Ag$_{2}$GeS$_{3}$ (Cmc2$_{1}$, No. 36) by LDA → CBM effective mass 0.10 m₀
orthorhombic perovskite rubidium niobate, -1.2% strain applied along the [001] axis by rev-vdW-DF2 → strain energy per atom 0.767 meV atom⁻¹, uniaxial stress σ (positive in tension) -1.531 GPa
skippenite (Bi$_{2}$Se$_{2}$Te) by LDA → volume per atom 29.1 Å^3/atom; vs measured: volume 29.43 Å³/atom (diffraction)
Ag$_{3}$Zn (R$\bar{3}$m, No. 166) by PBEsol → K$_{0}$ 116 GPa
Na$_{3}$NiO$_{4}$Pd (Cmcm, No. 63) by r2SCAN → total magnetic moment per atom 0.11 μB/atom
InN$_{4}$Sc$_{2}$Y (I4/mmm, No. 139) by PET-MAD-S 1.6 (machine-learned potential) → K$_{0}$ 182 GPa
TaSi (P63/mmc), at 4.5 GPa by PBEsol → electronic density of states near the Fermi level (within about 0.2 eV) 0.791 states/eV per atom
Ag$_{2}$Cu$_{3}$NiSn$_{2}$ (Pm, No. 6) by PBEsol → electronic density of states near the Fermi level (within about 0.2 eV) 0.348 states/eV per atom
rock salt yttrium monotelluride by PET-OMAD-S (machine-learned potential) → K$_{0}$ 68 GPa; vs measured: bulk modulus 67 GPa (powder, high-pressure energy-dispersive XRD)
magnesium orthosilicate (Mg$_{2}$SiO$_{4}$) (Fd$\bar{3}$m, No. 227) by HSE06@PBE → theoretical band gap E$_{g}$ 6.94 eV; vs measured: Mg2SiO4 (forsterite, Pnma): band gap 8.8 eV (298 K, approximate value)
HfSiZr2O8 (I-42m) by GW (G₀W₀@PBE) → theoretical lowest direct bandgap 6.272 eV
ScGaAl2N4 (Cm), at 2.5 GPa by PBEsol → theoretical band gap E$_{g}$ 2.98 eV